Computed values

compound	space group	theory	remark	result
Y2Mg3Rh8Bi3	P4/mmm	DFT (r2SCAN)	-	net magnetic moment μ 0.0 μ_B/atom
tetragonal PbCuSeF	P4/nmm	DD-r²SCANH with spin-orbit coupling	-	energy by which the lowest direct gap exceeds the band gap with the DD-r2SCANH functional 0.32 eV
hexagonal ScMn6GaGe5	P-6m2	DFT (r2SCAN)	-	formation enthalpy -0.3 eV atom⁻¹
CdI2-type VI2	-	r²SCAN+rVV10	-	current spin polarization along the optimal direction 0.0 %; maximum altermagnetic spin splitting 0.00 eV; average altermagnetic spin splitting 0.000 eV
LiYbSi2O6	C2/c	the Hubbard-I limit (on PBEsol, with multiplets scaled to measurement)	-	Ln valence from DFT+Hubbard-I 3; valence-band-to-4f charge-transfer energy 4.4 eV
SrLaDyMgS5	Cmc21	DFT (PBE)	-	formation enthalpy -2.0 eV atom⁻¹
orthorhombic Ce4Ni2C4N	Pmmm	DFT (r2SCAN)	-	density 7.64 g cm⁻³; energy above the convex hull of competing phases 30 meV per atom; atomization energy per atom 6.06 eV atom⁻¹; Fermi-level density of states 1.02 per eV per atom
Fe2NiPt	P4/mmm	r²SCAN with spin-orbit coupling in second variation	-	orbital magnetic moment of the most magnetic atom (r2SCAN) 0.056 μ_B
rhombohedral LaAu2Sn	R-3m	DFT (r2SCAN)	-	volume 24 A^3/atom
LuIr2B2	Fddd	DFT (r2SCAN)	-	bulk modulus K 214 GPa
rhombohedral LaCr3O6	R3	DFT (PBE)	-	density 5.83 g cm⁻³; energy above the convex hull of competing phases 104 meV per atom; atomization energy per atom 5.80 eV atom⁻¹
NaCo2Mo2O10H3	C2/m	r²SCAN+U	-	current spin polarization along the optimal direction 0.0 %; maximum altermagnetic spin splitting 0.00 eV; average altermagnetic spin splitting 0.000 eV; energy gain of the most stable altermagnetic configuration over the lowest non-altermagnetic one -0.9 meV per magnetic atom
SnP2Se6	R3	rev-vdW-DF2	-	calculated band gap 0.4 eV
orthorhombic Sr2PdO3	Immm	DFT (r2SCAN)	-	formation enthalpy -2.3 eV atom⁻¹
Rb3ZrF7	Fmm2	DFT (r2SCAN)	-	density 3.81 g cm⁻³; energy above the convex hull of competing phases 15 meV per atom; atomization energy per atom 4.80 eV atom⁻¹
2-MnP4	P-1	r²SCAN+rVV10	-	bulk modulus K 148 GPa
tetragonal Na3PS4	P-421c	DFT (r2SCAN)	-	formation enthalpy -1.1 eV atom⁻¹
Li2Ni3RuO8	C2/m	r²SCAN+U	the magnetic order is undecided	net magnetic moment μ 0.1 μ_B/atom
monoclinic CmHf2Ta2C5	C2/m	DFT (r2SCAN)	-	density 13.58 g cm⁻³; energy above the convex hull of competing phases 53 meV per atom; atomization energy per atom 7.79 eV atom⁻¹; Fermi-level density of states 0.18 per eV per atom
monoclinic Y2ZnFeO6	P2_1/c	r²SCAN+U	-	density 5.84 g cm⁻³; energy above the convex hull of competing phases 31 meV per atom
tetragonal BeP2O6	I-42d	DFT (PBE)	-	net magnetic moment μ 0.0 μ_B/atom
BeAl2Se4	I-4	DFT (PBE)	-	volume 23 A^3/atom
rhombohedral Fe3Al2Cr3O12	R3	DFT (r2SCAN)	-	formation enthalpy -2.3 eV atom⁻¹
cubic NaLi2SrH6	Fm-3m	DFT (r2SCAN)	-	volume 10 A^3/atom